r2SCAN+rVV10 predicts that hexagonal palladium silicide (Pd₂Si₃) (space group P6₃/mmc, no. 194) has an average volume per atom of 15.7 Å^3/atom.
MACE-MPA-0 (machine-learned potential) gives rhombohedral ordered Sr₀.₅Ca₀.₅ (space group R-3m, no. 166) an average volume per atom of 48.3 Å^3/atom.
BLYP gives tetragonal yttrium zinc silicide (Y₄ZnSi₃) (space group P4/mmm, no. 123) an average volume per atom of 23.1 Å^3/atom.
HSEsol gives rhombohedral zirconium nitride (Zr₃N₂) (space group R-3m, no. 166) (+1.2% uniaxial strain along [1-100]) an average volume per atom of 14.2 Å^3/atom.
HISS predicts that SrCa3Rh4Sn4 (space group I4mm) has an average volume per atom of 23.8 Å^3/atom.
DFT (PBEsol) gives TiAg3 (space group P63/mmc) (+1% biaxial strain in the (0001) plane) an average volume per atom of 16.9 Å^3/atom.
WC gives trigonal Pt-Cu-Al compound Pt₃CuAl₂ (space group P3m1, no. 156) (+2.4% biaxial strain in the (0001) plane) an average volume per atom of 15.1 Å^3/atom.
r2SCAN meta-GGA gives CsBiS2 (space group R3m) an average volume per atom of 30.8 Å^3/atom.
DFT (PBEsol) predicts that monoclinic ordered ZnS₀.₄Se₀.₂Te₀.₄ (space group Cm, no. 8) has an average volume per atom of 23.0 Å^3/atom.
optB86b-vdW gives rhombohedral ZnO (zinc oxide) (space group R3m, no. 160) an average volume per atom of 12.1 Å^3/atom. Experimentally, ZnO (P63mc) has a volume of 11.90 Å³/atom (293 K, diffraction).
HSEsol predicts that monoclinic titanium molybdenum silicide (Ti₂MoSi₂) (space group C2/m, no. 12) has an average volume per atom of 14.3 Å^3/atom.
GFN1-xTB (tight binding) predicts that wurtzite beryllium selenide (space group P6₃mc, no. 186) (+3% biaxial strain in the (11-20) plane) has an average volume per atom of 17.9 Å^3/atom.
HSE12s gives half-Heusler MgPtSb (+1% biaxial strain in the (110) plane) an average volume per atom of 20.7 Å^3/atom.
r2SCAN meta-GGA gives Zr4RuPd (space group P4/mmm) an average volume per atom of 19.5 Å^3/atom.
DFT-LDA predicts that tetragonal Ca-Ti-Pt-Sn compound CaTiPt₂Sn (space group I-4m2, no. 119) has an average volume per atom of 19.8 Å^3/atom.
PET-MAD-S 1.6 (machine-learned potential) predicts that cubic scandium rhodium boride (Sc₂Rh₆B) (space group Fm-3m, no. 225) has an average volume per atom of 14.1 Å^3/atom.
r2SCAN+D3(BJ)-ATM predicts that orthorhombic MgGe₂O₅ (space group Cmcm, no. 63) has an average volume per atom of 10.5 Å^3/atom.
DFT-LDA gives rhombohedral indium telluride (In₃Te₄) (space group R-3m, no. 166) (+1% biaxial strain in the (0001) plane) an average volume per atom of 29.7 Å^3/atom.
r2SCAN meta-GGA gives InNiSn (space group P42/mmc) an average volume per atom of 19.8 Å^3/atom.
DFT-LDA gives SrTlB2O6 (space group R-3) an average volume per atom of 12.5 Å^3/atom.
r2SCAN+D3(BJ) gives CuAgAl2C2O2Cl8 (space group P1) an average volume per atom of 23.6 Å^3/atom.
r2SCAN+SOC gives rhombohedral InGa₃BAs₅ (space group R3m, no. 160) an average volume per atom of 22.1 Å^3/atom.
PET-OMAD-S (machine-learned potential) predicts that tetragonal lithium barium titanium oxide (Li₂BaTiO₄) (space group I-42m, no. 121) (+1.5% uniaxial strain along [001]) has an average volume per atom of 13.1 Å^3/atom.
DFT (PBEsol) predicts that cubic FrCsAgInCl₆ (space group F-43m, no. 216) has an average volume per atom of 28.2 Å^3/atom.